First-principles data

## PdNiHf₁₀ [C2/m, monoclinic]
SevenNet-0 (machine-learned potential) results
remark: doubtful: it relaxed to a cell whose proportions differ from the given one's by over 8%
V/N: 20.7 Å^3/atom

## ordered Cd₀.₆₂₅Hg₀.₃₇₅O [P1, triclinic]
SevenNet-l3i5+D3(BJ) (machine-learned potential) results
V/N: 14.5 Å^3/atom

## ordered Sn₀.₅Si₂.₅N₄ [Pm, monoclinic]
r²SCAN results
V/N: 11.3 Å^3/atom

## silver tetrathiophosphate [Pmn2₁, orthorhombic]
PET-OMat-S (machine-learned potential) results
V/N: 21.9 Å^3/atom
measured: volume 21.32 Å³/atom (diffraction)

## BiSc₄Te₃ [Pmm2, orthorhombic]
PET-OMat-S (machine-learned potential) results
V/N: 26.5 Å^3/atom

## PdIrCoY₄ [P2/m, monoclinic]
GGA-PBEsol results
V/N: 21.6 Å^3/atom

## β-disodium disulfide
SevenNet-0 (machine-learned potential) results
V/N: 22.7 Å^3/atom
measured: NaS (R-3m): volume 26.23 Å³/atom (diffraction)

## PtNiAl₃ [P3m1, trigonal]
HSE results
V/N: 14.8 Å^3/atom

## Rh₅Cr [P-62m, hexagonal]
r²SCAN results
V/N: 13.3 Å^3/atom

## monoclinic BiBa₂SbO₆
r²SCAN results
V/N: 15.7 Å^3/atom
measured: volume 15.54 Å³/atom (diffraction)

## Ag₂NiCo₂Rh [P1, triclinic]
r²SCAN results
V/N: 13.6 Å^3/atom

## Sr3ZnTaNbO9 [P3m1]
GGA-PBEsol results
V/N: 12.8 Å^3/atom

## chalcopyrite copper indium disulfide [I-42d, tetragonal]
PBE0-1/3 results
V/N: 21.4 Å^3/atom
measured: volume 21.20 Å³/atom (diffraction)

## Al₈Pt₄RhIr [P2/m, monoclinic]
HSEsol results
V/N: 14.8 Å^3/atom

## Zr3B4 [Immm]
r²SCAN+rVV10 results
V/N: 12.1 Å^3/atom

## HgRh₂Pd₂La [Imm2, orthorhombic]
revTPSS results
V/N: 17.8 Å^3/atom